When Ca substituting for Zr in BaZrO3 [I4/mcm] (1 in 8) is calculated with HSE, the computed widest gap near the Fermi level is 4.351 eV, the computed gap between filled and empty levels is 0.000 eV, the net spin moment of the cell is 2 μB and the largest spin moment on one atom is 0.245 μB. Experiment gives undoped BaZrO3 (perovskite, Pm-3m) a band gap of 5.0 eV (powder, optical spectroscopy).

When Va_{I}[0] (5-fold site) in vacancy-ordered double perovskite Rb2TeI6 [No. 128] (cell size N_atoms = 36) is calculated with r²SCAN, the net spin moment of the cell is 1 μB and the largest spin moment on one atom is 0.395 μB.

When Co8W (001) [No. 139] (7.0 Å thin film) is calculated with r²SCAN (remark: doubtful: it includes the strain energy of another functional's geometry), the surface energy is 2.53 J/m2.

When SnSSe [No. 15] is calculated with DFT-LDA (remark: doubtful: it includes the strain energy of another functional's geometry), the formation energy is -0.43 eV/atom.

When a neutral P-on-Si antisite in CdSiP2 [I-42d] (40-atom cell) is calculated with DD-r2SCANH (remark: doubtful: the run may have ended in a false, metastable or unconverged electronic or spin state), the computed widest gap near the Fermi level is 1.752 eV, the computed gap between filled and empty levels is 0.000 eV, the net spin moment of the cell is 0.245 μB and the largest spin moment on one atom is 0.030 μB. In the lab, undoped CdSiP2 (chalcopyrite, I-42d) shows a band gap of 2.2 eV (298 K).

When Sn_{Ti} in a sheet of Ti2ZrHfS8 (1 out of 6) is calculated with HSE (remark: doubtful: it includes the strain energy of another functional's geometry), the substitution energy is 3.53 eV.

We ran r²SCAN on Va_{Sb}[0] (4-fold site) in PdCeSb2 [No. 129] (cell size N_atoms = 32) and found that its mean outward shift of the defect site's first shell of neighbours is -0.314 Å and its largest shift of a host atom is 0.316 Å.

We ran r2SCAN-L on a sheet of Sn2PtS4Se2 [Cm] (1 layer) and found that its hole mass (harmonic mean over directions) is 0.435 m_e.

When AlPd6La2 (10-11) [No. 166] (9.6 Å thin film) is calculated with HSE (remark: doubtful: it includes the strain energy of another functional's geometry), the surface energy is 1.11 J/m2.

When AuPt2 (110) [No. 139] (9.9 Å thin film) is calculated with optB88-vdW, the work function is 5.90 eV.

When a neutral Mo interstitial in K2MoO3S [C2/m] (28-atom cell) is calculated with HSE, the largest shift of a host atom is 0.974 Å.

We ran r2SCAN+D3(BJ) on P_{Sb} (site 2 of 3) in BiSb3Se4Te2 [No. 1] (1 out of 9) and found that its computed widest gap near the Fermi level is 0.772 eV and its computed gap between filled and empty levels is 0.772 eV.

When Va_{S}[0] (8-fold site) in TlCu4S3 [No. 123] (cell size N_atoms = 32) is calculated with HSE, the density of states within about 0.4 eV of the Fermi level is 0.401 states/eV per atom.

We ran rVV10 on HgCa2Br6 [No. 12] (remark: doubtful) and found that its hole mass (harmonic mean over directions) is 0.986 m_e.

We ran GGA-PBEsol on Ga_{P}[0] (next to 4 In) in Ga2In3P2Sb3 [No. 8] (cell size N_atoms = 30) (remark: doubtful: the moment doesn't fit the electron count, so bands are partly filled on this k-mesh) and found that its net spin moment of the cell is 0.523 μB and its largest spin moment on one atom is 0.061 μB.

When H_{N} in CrN [No. 139] (1 out of 16) is calculated with GGA-PBEsol, the lattice constant a is 2.881 Å, the lattice constant c is 4.028 Å, the mean distance from the doped site to its 6 nearest neighbours is 2.031 Å and the change in volume per atom is -1.128 %.

We ran r²SCAN on Ba_{Ca} (6-fold site) in IrCa4O6 [No. 167] (1 out of 16) and found that its net spin moment of the cell is 4 μB and its largest spin moment on one atom is 0.629 μB.

We ran MACE-MPA-0+D3(BJ) (machine-learned potential) on Be25As2Te27 [No. 160] (two widely spaced dopants) (remark: doubtful: the cell, or its vacuum, may be too small for this result) and found that its interaction energy of the pair (negative for attraction) is 0.097 eV.

We ran r²SCAN on Cd_{Ga} (4-fold site) in Ga2Au2Y [No. 67] (1 out of 12) and found that its lattice constant a is 6.109 Å, its lattice constant b is 6.108 Å, its lattice constant c is 10.62 Å, its mean distance from the doped site to its 4 nearest neighbours is 2.723 Å and its change in volume per atom is 1.243 %.

We ran r²SCAN on Co_{Mn} in Mn2Ti3Zr [No. 123] (doped with 12.5% cobalt) and found that its lattice constant a is 3.003 Å, its lattice constant c is 10.24 Å, its mean distance from the doped site to its 8 nearest neighbours is 2.583 Å and its change in volume per atom is -0.407 %.

When Zr3Ba2O8 [No. 12] is calculated with GGA-PBEsol, the computed band gap is 3.82 eV.

When SrMgAg2In2 [P-3m1] is calculated with GGA-PBEsol, the formation energy is -0.30 eV/atom.

We ran PET-MAD-S 1.6 (machine-learned potential) on the (110) surface of HgZnSSe [P2221] (12.2 Å film) and found that its surface energy is 0.29 J/m2.

When a neutral Se vacancy (next to 2 Sn and 1 Ti) in a sheet of TiSnS3Se (36-atom cell, from the pure elements) is calculated with r²SCAN, the formation energy is 1.22 eV.

When N_{C}[0] in NaHCN2 [No. 57] (40-atom cell, μi = μi(pure element)) is calculated with HSE, the formation energy is 2.49 eV.

We ran OFR2 on Be3Cd12AsSe14 [I-4] (remark: doubtful: the moment doesn't fit the electron count, so bands are partly filled on this k-mesh) and found that its computed widest gap near the Fermi level is 0.877 eV and its computed gap between filled and empty levels is 0.000 eV.

When a sheet of AlOCl [Pca21] (1 layer) is calculated with HSE06+D3, the mean distance to the nearest neighbour is 1.880 Å, the height between the outermost atoms is 5.502 Å, the lattice constant a is 4.937 Å and the lattice constant b is 5.521 Å.

We ran r2SCAN+rVV10 on Cu_{i}[0] in Bi2MgSrCs2 [No. 115] (24-atom cell, μi = μi(pure element)) and found that its formation energy is 1.82 eV.

We ran r²SCAN on SnCoMn2 (110) [No. 216] (6.3 Å thin film) and found that its work function is 4.37 eV.

We ran HSE on Sn2Pd3Mg2 (11-20) [No. 160] (9.0 Å thin film) and found that its computed band gap is 0.00 eV.

We ran HSEsol on Ir2Ta2La [No. 139] and found that its bulk modulus is 175 GPa.

When Va_{Cd}[0] (site 2 of 5) in ZnCd5S6 [No. 6] (cell size N_atoms = 24) is calculated with BEEF-vdW (remark: doubtful: the moment doesn't fit the electron count, so bands are partly filled on this k-mesh), the net spin moment of the cell is 1.484 μB and the largest spin moment on one atom is 0.249 μB.